Calculated properties

According to hybrid DFT (HSE06), cubic LaCrF₆ (#225) has a lattice constant a of 8.469 Å, a density of 3.334 g/cm³, a mean distance to the nearest neighbour of 1.960 Å and a mean distance from F to its nearest neighbour of 1.908 Å. At the DFT (r2SCAN) level, orthorhombic W₂Mo₂Ir₃Pt (#25) shows a lattice constant a of 4.448 Å, a lattice constant b of 5.513 Å and a lattice constant c of 4.856 Å. At the DFT (r2SCAN) level, tetragonal MnCoZn₂ (#99) shows a lattice constant a of 3.758 Å and a lattice constant c of 7.328 Å. According to DFT (r2SCAN), cubic MgAg₂Cu (#225) has a lattice constant a of 6.336 Å, a density of 7.929 g/cm³, a mean distance to the nearest neighbour of 2.743 Å and a shortest distance between two atoms of 2.743 Å. Measurements on Zn2Mo3O8 (P63mc) find a = 5.773, c = 9.912 Å (18 K, diffraction). At the DFT (r2SCAN) level, Zn2Mo3O8 (P63mc) (remark: doubtful: this method may have relaxed the cell to another structure than the given one) shows a lattice constant a of 5.745 Å and a lattice constant c of 10.42 Å. According to DFT (r2SCAN), Cr2Mn3Al (P4/mmm) has a lattice constant a of 2.808 Å and a lattice constant c of 8.533 Å. According to DFT (r2SCAN), KBaTa2O6 (I4/mmm) has a lattice constant a of 5.717 Å and a lattice constant c of 8.083 Å. At the DFT-PBEsol level, a (110)-oriented slab of PtAl (thickness ≈ 9 Å) shows a lattice constant a of 3.064 Å, a lattice constant b of 4.333 Å, a mean distance to the nearest neighbour of 2.576 Å and a height between the outermost atoms of 6.553 Å. Measurements on KRhF6 (R-3) find a = 7.406, c = 7.271 Å (single crystal, 158 K, single-crystal XRD). At the DFT (r2SCAN) level, rhombohedral KRhF₆ (#148) shows a lattice constant a of 7.410 Å, a lattice constant c of 7.229 Å, a density of 3.709 g/cm³, a mean distance to the nearest neighbour of 1.989 Å and a shortest distance between two atoms of 1.868 Å. At the DFT (r2SCAN) level, Ca2PF (Pmmn) shows a lattice constant a of 3.889 Å, a lattice constant b of 4.287 Å, a lattice constant c of 10.22 Å, a density of 2.535 g/cm³, a mean distance to the nearest neighbour of 2.616 Å and a shortest distance between two atoms of 2.318 Å. According to DFT (r2SCAN), orthorhombic Ba₂Ag₃Al₄Sn (#21) has a lattice constant a of 6.490 Å, a lattice constant b of 6.528 Å and a lattice constant c of 11.44 Å. At the DFT (r2SCAN) level, the point defect Cu_Mn (5-fold site) in tetragonal manganese(II) nitride (#123) (1/24 substitution) shows a lattice constant a of 2.954 Å, a lattice constant c of 12.08 Å and a change in volume per atom of -0.360 %. At the DFT (r2SCAN) level, the point defect Zr_Ti in cubic MgTiFe₄ (#216) (1/4 substitution) (remark: doubtful) shows a lattice constant a of 6.926 Å, a mean distance from the doped site to its 16 nearest neighbours of 2.928 Å and a change in volume per atom of 1.653 %. According to DFT (r2SCAN), V5InC2 (Immm) has a lattice constant a of 3.103 Å, a lattice constant b of 5.557 Å, a lattice constant c of 11.15 Å, a density of 6.796 g/cm³, a mean distance to the nearest neighbour of 2.183 Å and a mean distance from C to its 7 nearest neighbours of 2.128 Å. At the DFT (r2SCAN) level, the point defect Nb_Co in cubic Mn₂CoAl (#216) (1/8 substitution) (remark: doubtful) shows a lattice constant a of 5.947 Å, a mean distance from the doped site to its 8 nearest neighbours of 2.692 Å and a change in volume per atom of 2.070 %. Experiment gives Pt2Al3 (P-3m1) a = 4.207, c = 5.173 Å (Ni2Al3 type, powder XRD with LaB6 standard). At the DFT (r2SCAN) level, trigonal Pt₂Al₃ (#164) shows a lattice constant a of 4.211 Å and a lattice constant c of 5.190 Å.